formula  space group  method  result  experimental value
tetragonal NaBF4  P4/nmm, No. 129  a learned potential, on a structure that the potential relaxed and DFT didn't  V_MLIP (MLIP-relaxed geometry, not DFT-relaxed) 21.67 A^3/atom; energy of formation ΔEf from a machine-learned interatomic potential at the geometry optimized with that potential rather than DFT -3.132 eV per atom; MLIP energy above competing phases (MLIP-relaxed structure, no DFT relaxation) 81 meV atom⁻¹  NaBF4 (Cmcm): volume 12.11 Å³/atom (diffraction), formation enthalpy -1844.7 kJ/mol (298 K)
orthorhombic perovskite SrTcO3  Pnma, No. 62  DFT-r2SCAN  E_f -2.43 eV per atom  -
tetragonal magnesium osmium hydride (MgOsH8)  I-4, No. 82  DFT-r2SCAN  E_f -0.06 eV per atom  -
orthorhombic CoGeS3  C222_1, No. 20  DFT-HSE06  calculated minimum direct band gap 2.89 eV  -